DFT results

At the GFN1-xTB (tight binding) level, NbMoSe4 [P-6m2] (+1.5% biaxial strain in the (0001) plane, other dimensions held) (remark: doubtful: it relaxed to a cell whose proportions differ from the given one's by over 8%) shows a N(E) within ~0.2 eV of E$_{F}$ of 0.829 states/eV per atom, a strain energy of 3.909 meV/atom and an avg. in-plane stress (+ = tension) of 2.085 GPa.
According to PBE, KEuPd5Cu5 [Cmm2] (remark: doubtful) has a N(E) within ~0.4 eV of E$_{F}$ of 0.507 states/eV per atom and a spin polarisation near the Fermi level of 32.09 %.
At the PBE level, Ti$_{2}$NbTa$_{2}$C$_{5}$ [R3m, no. 160] (ε$_{biax}$ = -1.5% in the (0001) plane) shows a cell length a of 3.087 Å, a c lattice constant of 38.63 Å, a calculated density of 9.542 g/cm3, a ⟨d$_{NN}$⟩ of 2.192 Å, a shortest C–X distance (X in the first shell) of 2.167 Å and a maximum distance from C to its first-shell neighbors of 2.223 Å.
At the MACE-MPA-0 (machine-learned potential) level, Ta2S5 [Pmmn] (remark: doubtful: it relaxed to a cell whose proportions differ from the given one's by over 8%; without LO-TO splitting) shows a highest Γ-point phonon frequency of 498 1/cm.
At the PBEsol level, ordered Si$_{0.875}$Ge$_{0.125}$ [P$\bar{4}$3m, no. 215] (ε$_{biax}$ = +2.4% in the (001) plane) shows a strain energy of 11.45 meV/atom and an avg. in-plane stress (+ = tension) of 3.660 GPa.
According to r2SCAN, PbCaTi$_{2}$O$_{6}$ [P4/mmm, no. 123] has a calculated smallest direct gap of 1.954 eV.
According to r2SCAN, ordered In$_{0.25}$Ga$_{0.25}$Al$_{0.5}$N [P$\bar{6}$m2, no. 187] (P = 2 GPa) has a cell length a of 3.445 Å, a c lattice constant of 8.906 Å, a calculated density of 5.342 g/cm3, a ⟨d$_{NN}$⟩ of 1.989 Å, a shortest In–X distance (X in the first shell) of 1.989 Å and a maximum distance from In to its first-shell neighbors of 1.989 Å.
In the lab, unstrained MnB2 (AlB2 type, P6/mmm) shows a saturation moment per atom of 0.0633 μB. According to optB88-vdW, MnB$_{2}$ [P6/mmm, no. 191] (ε$_{biax}$ = -3.6% in the (11$\bar{2}$0) plane) (remark: not the ground state) has a total magnetic moment per atom of 0.55 μB per atom.
When unstrained Mg2P2O7 (C2/m) is measured, the volume is 10.69 Å³/atom (diffraction). At the PBEsol level, beta-Mg$_{2}$P$_{2}$O$_{7}$ [C2/m, no. 12] (ε$_{biax}$ = +1.6% in the (001) plane) shows a cell volume per atom of 10.9 Å³ per atom.
Experimentally, BaTiO3 (Pm-3m) has a volume of 12.87 Å³/atom (diffraction). At the revPBE level, cubic BaTiO$_{3}$ [Pm$\bar{3}$m, no. 221] shows a cell volume per atom of 13.2 Å³ per atom.
According to r2SCAN+D3(BJ), CdZn5OTe5 [P3m1] has a cell volume per atom of 26.3 Å³ per atom.
At the r2SCAN+D4 level, ordered In$_{0.6}$Al$_{0.4}$P [I$\bar{4}$m2, no. 119] (ε$_{biax}$ = +2% in the (001) plane) shows an electron effective mass m* of 0.25 mₑ.
At the optB86b-vdW+U level, ZnCr$_{2}$O$_{4}$ [Fd$\bar{3}$m, no. 227] (ε$_{biax}$ = +1.2% in the (001) plane) (remark: not the ground state; doubtful: it includes the strain energy of another functional's geometry) shows a strain energy of -1.013 meV/atom.
In experiments on PdSe (P42/mbc), the volume is 19.50 Å³/atom (153 K, diffraction). At the PBEsol level, PdSe [P4$_{2}$/m, no. 84] shows a cell volume per atom of 19.5 Å³ per atom.
At the SevenNet-l3i5 (machine-learned potential) level, Y$_{2}$Sc$_{3}$BN$_{6}$ [P3m1, no. 156] shows a min. optical phonon freq. at Γ (imag. as negative) of -755.7 1/cm.
At the HSE06@PBE level, Si$_{2}$GeO$_{6}$ [C222, no. 21] shows a calculated VBM–CBM gap of 6.72 eV.
According to PET-OMat-S (machine-learned potential), BeCd$_{2}$Te$_{3}$ [P3m1, no. 156] has an isotropic shear modulus μ (Hill approximation) of 15.93 GPa, a Young's modulus (Voigt–Reuss–Hill average) of 42.04 GPa, an elastic stiffness constant C$_{11}$ of 57.54 GPa, an elastic stiffness constant C$_{12}$ of 25.92 GPa, an elastic stiffness constant C$_{13}$ of 26.56 GPa and an elastic stiffness constant C$_{33}$ of 80.55 GPa.
At the PBE level, CuNi$_{2}$O$_{3}$ [Cmcm, no. 63] shows a total magnetic moment per atom of 0.59 μB per atom.
According to PBE, Hg$_{2}$AuBi [F$\bar{4}$3m, no. 216] has a min. optical phonon freq. at Γ (imag. as negative) of 39.86 1/cm.
At the PET-OMAD-S (machine-learned potential) level, ZrMo5N6 [C2/m] (+1.6% biaxial strain in the (001) plane) shows a strain energy of 8.470 meV/atom and an avg. in-plane stress (+ = tension) of 8.063 GPa.
At the PBE level, VMoC [P3m1] (+1% biaxial strain in the (11-20) plane) shows a N(E) within ~0.2 eV of E$_{F}$ of 0.507 states/eV per atom, an average band velocity magnitude at E$_{F}$ of 4.449 10⁵ m/s, a strain energy of 3.812 meV/atom and an avg. in-plane stress (+ = tension) of 5.197 GPa.
Experimentally, unstrained CsBr (Pm-3m) has a highest zone-centre phonon of 76.39 cm⁻¹ (measured phonon dispersion). At the LDA level, CsBr [Fm$\bar{3}$m, no. 225] (in the CsCl lattice) (remark: without LO-TO splitting) shows a highest Γ-point phonon frequency of 115 1/cm.
According to HSE06, CaGaSiH [P3m1, no. 156] has a calculated VBM–CBM gap of 0.79 eV.
According to PBEsol, SnGeSi14 [P-42m] (remark: doubtful: the gap is so narrow that the bands may be inverted) has an electron effective mass m* of 0.26 mₑ.